DFT results

Within r2SCAN meta-GGA, the (001) surface of Ca2Au5Zn5 (space group Pmmm) is found to have a surface energy of 0.92 J/m^2.
Within HSE06 hybrid DFT, LaTaO4 (lanthanum tantalate) (space group Cmc2_1) is found to have a calculated energy band gap of 5.06 eV.
Ca48TiGe7O64 (space group Fm-3m) was studied in r2SCAN meta-GGA, where its net spin moment equals 0.00 μB/atom.
strontium chromium nitride (Sr3CrN3) (space group P6_3/m) was studied in r2SCAN meta-GGA, where its bulk modulus equals 53 GPa.
As2Te2Se (space group R-3m) was studied in r2SCAN+rVV10, where its calculated smallest valence-to-conduction band separation at the same k-point equals 0.66 eV.
Cs2SiF6 (cesium hexafluorosilicate) (space group Fm-3m) was studied in r2SCAN+rVV10, where its effective mass of electrons equals 0.53 m_0.
Within HSE06 hybrid DFT, cadmium zinc sulfide (CdZn4S5) (space group P3m1) is found to have a calculated smallest valence-to-conduction band separation at the same k-point of 2.58 eV and a calculated band gap in the presence of spin-orbit coupling of 2.55 eV. Experimentally, CdZn4S5 (alloy, F-43m) has a band gap of 3.25 eV (film, 190 nm, optical absorption).
Within r2SCAN+rVV10, the (001) surface of Zr2Se3S3 (space group Pm) (remark: from the mean of two unlike faces) is found to have a χ (semilocal DFT) of 4.68 eV and a semilocal ionization energy of 5.57 eV.
A (100)-oriented surface of zinc vanadium nitride (Zn2VN3) (space group Cmc2_1) was studied in the study of adsorption in HSE06+D4 (starting from r2SCAN+rVV10's structures), where its adsorption energy E_ads of CO calculated using HSE06 with the D4 dispersion correction equals -0.53 eV.
Within r2SCAN+rVV10, the (111) surface of V3Si2O8 (space group Cmce) is found to have a surface energy of 1.88 J/m^2.
Within r2SCAN with spin-orbit coupling, PbGe3Se4 (space group Pm) is found to have a r²SCAN-calculated overall uniaxial share of spin polarisation at the conduction band edge of 61 % and a valley splitting at the valence band maximum (r2SCAN) of 0.000 meV.
Within r2SCAN meta-GGA, FeHf7Zr8O32 (space group I-42m) is found to have an ω_max(Γ) without LO-TO splitting of 746 1/cm.